First-principles data

crystal	space group	system	method	remark	result	experiment
NbSnS₂Se₂	P6̄m2, #187	at p = 2 GPa	TASK	-	density of states within about 0.2 eV of the Fermi level 0.586 states/eV per atom	-
EuOH	R3̄m, #166	biaxial ε_∥ = -3%, (0001) plane	r2SCANh	-	volume 13.0 Å³/atom	-
ZrAl	Pnma	-	HSE12s	-	density of states within about 0.2 eV of the Fermi level 0.350 states/eV per atom	-
arsenic trisulfide	Pnma, #62	-	vdW-DF2	-	volume 25.3 Å³/atom	As2S3 (P21/c): volume = 23.14 Å³/atom (diffraction)
YRu₂SiP	I4mm, #107	with the lattice vectors of YFe₂SiP	DFT (r2SCAN)	-	mean distance to the nearest neighbour 2.409 Å; mean distance from the Ru site to its 4 nearest neighbours 2.278 Å	-
LaAgIn5	P4/mmm	-	vdW-DF3-opt1	-	density of states within about 0.2 eV of the Fermi level 0.471 states/eV per atom	-
CaZr2TeO8	Cmmm	-3% biaxial strain in the (001) plane	DFT-PBEsol	-	energy relative to the unstrained cell 22.71 meV/atom; mean in-plane stress, positive in tension -9.760 GPa	-
Ge₂STe	R3m, #160	-	DFT (LDA)	without LO-TO splitting	highest zone-center phonon frequency 214 cm-1	-
elpasolite K₂LiInF₆	-	-	DFT (r2SCAN)	-	density 3.781 g/cm³; mean distance to the nearest neighbour 2.204 Å; lattice constant a 8.200 Å; mean distance from the In site to its 6 nearest neighbours 2.076 Å	-
HgBiP	P3m1, #156	-	LDA (VWN)	doubtful	mean Fermi velocity 8.299 10⁵ m/s	-
TaNbCo2SiGe	I-4	-	DFT (r2SCAN)	-	formation energy -0.57 eV/atom	-
LaAlSeS	Pm, #6	-	HISS	-	shear modulus (Hill average) 41.15 GPa; Young's modulus (Hill average) 98.97 GPa; highest zone-centre vibration of the computed cell 417.6 cm⁻¹; Poisson's ratio (Hill average) 0.202; longitudinal speed of sound in a polycrystal 4.719 km/s; transverse speed of sound in a polycrystal 2.882 km/s	-
LaIrGe₃	I4mm, #107	-	DFT-PBEsol	-	volume 19.6 Å³/atom	-
marcasite iron disulfide	-	at p = 2 GPa	DFT (r2SCAN)	-	elastic Debye temperature 732.6 K	FeS2 (phase not stated) at ambient pressure: Debye temperature = 645 K (calorimetric, low-temperature limit)
Na₂SrSnTe₄	I4̄2m, #121	-	HSE12s	-	computed smallest direct gap 1.163 eV	-
AuPt₂Zn	I4̄m2, #119	biaxial ε_∥ = -3%, (001) plane	hybrid DFT (HSE06)	-	density of states within about 0.2 eV of the Fermi level 0.428 states/eV per atom; mean Fermi velocity 6.338 10⁵ m/s; energy relative to the unstrained cell 13.23 meV/atom; mean in-plane stress, positive in tension -5.020 GPa	-
SrPbSn2O6	R3	+1.6% uniaxial strain along [0001]	DFT (r2SCAN)	-	static dielectric constant 13.1	-
AlHfBi	P4/nmm, #129	-	DFT-PBEsol	-	density of states within about 0.2 eV of the Fermi level 0.377 states/eV per atom	-
AgCd2AlTe4	I-42m	+3% biaxial strain in the (001) plane	DFT-PBEsol	-	volume 32.5 Å³/atom	-
Mg₂CdC₃N₆	C2/m, #12	-	DFT (LDA)	-	volume 11.1 Å³/atom	-
V6Mo	R-3	-1.5% biaxial strain in the (0001) plane	DFT (r2SCAN)	without LO-TO splitting	highest zone-center phonon frequency 262 cm-1	-
TiCuPt	P6₃/mmc, #194	with the lattice vectors of TiIrPt	WC+SOC	-	density of states within about 0.2 eV of the Fermi level 0.782 states/eV per atom	-
CaBeAsH	P3m1, #156	-	hybrid DFT (HSE06)	-	mean electron effective mass 0.49 m_e	-
C15 Laves phase BaPd2	Fd-3m	-	PET-OMAD-S (machine-learned potential)	-	volume 20.7 Å³/atom	-